DFT results

formula & space group & case & experimental value & functional & remark & result \\
\hline
SnGeSi2O8 & Immm & - & - & rSCAN & - & volume per atom 9 A^3/atom \\
InAl$_{5}$N$_{6}$ & Cm & neutral aluminum vacancy (V$_{\mathrm{Al}}$) (site 1 of 5), 36-atom supercell & - & BLYP & - & net magnetic moment of the simulation cell (spin only) 3 μB; maximum site-projected spin moment 0.554 μB \\
Cd2STe & P3m1 & - & - & PBEsol & - & bulk modulus K 48 GPa \\
Ba$_{2}$ZrTiO$_{6}$ & P4mm & neutral oxygen vacancy (V$_{\mathrm{O}}$) (next to 2 Zr), 30-atom supercell & - & PBE & doubtful & net magnetic moment of the simulation cell (spin only) 0.323 μB; maximum site-projected spin moment 0.026 μB \\
CsLiAu$_{2}$S$_{2}$ & C2/m & - & - & LDA & doubtful: it includes the strain energy of another functional's geometry & heat of formation -0.7 eV atom⁻¹ \\
HfSe$_{2}$ & - & 2D form, at an in-plane biaxial strain of -0.8% & - & PBEsol & - & ionization energy 5.4 eV \\
NiPt & P-6m2 & (11-20) facet, slab thickness = 8.0 Å & - & PBEsol & - & average distance from each atom to its closest neighbor 2.477 Å; extent of the slab's atomic coordinates along the surface normal 6.625 Å; shortest interatomic distance d$_{min}$ 2.406 Å \\
SnMoS$_{4}$ & - & tantalum substitutional on molybdenum (Ta$_{\mathrm{Mo}}$) in a sheet, dopant: Ta, 25% & - & SCAN & - & DOS near E$_{F}$ (about ±0.4 eV) 0.340 states/eV per atom \\
chalcopyrite CdGeAs$_{2}$ & - & (110) facet, slab thickness = 8.4 Å & - & r2SCAN & - & average distance from each atom to its closest neighbor 2.462 Å; extent of the slab's atomic coordinates along the surface normal 7.335 Å; shortest interatomic distance d$_{min}$ 2.329 Å \\
AlBP2 & P-4m2 & - & - & PBEsol & - & volume per atom 16 A^3/atom \\
CrB-type SrSi & - & - & a = 4.826, b = 11.337, c = 4.052 Å (on the paper's own axes), density 3.39 g/cm³ (CrB type (CaSi isotype), single crystal) & PBE & - & unit-cell edge length a 4.816 Å; cell length b 11.40 Å; cell parameter along the c axis 4.048 Å; mass density 3.459 g/cm³; average distance from each atom to its closest neighbor 2.877 Å; shortest interatomic distance d$_{min}$ 2.493 Å \\
Ti$_{8}$Al$_{4}$CN$_{3}$ & P-3m1 & gallium substitutional on aluminum (Ga$_{\mathrm{Al}}$) (site 1 of 2), dopant: Ga, 25% & - & PBEsol & - & DOS near E$_{F}$ (about ±0.4 eV) 0.433 states/eV per atom \\
rock-salt HfN & Fm-3m & (001) surface, 9.0 Å film & - & RPBE & - & DOS near E$_{F}$ (about ±0.2 eV) 0.420 states/eV per atom \\
WSeTe & P-6m2 & neutral Te vacancy, 24-atom cell & - & rev-vdW-DF2 & - & average displacement of first-nearest-neighbor atoms away from the defect site -0.177 Å; maximum host-atom displacement 0.227 Å \\
lautite (CuAsS) & - & - & formation enthalpy -64.3 kJ/mol, or -0.222 eV per atom (at 298 K, by electromotive force measurements) & LDA & doubtful: it includes the strain energy of another functional's geometry & heat of formation -0.2 eV atom⁻¹ \\
Ga$_{8}$P$_{7}$N & Fm-3m & - & - & MACE-MPA-0 (machine-learned potential) & - & volume per atom 16 A^3/atom \\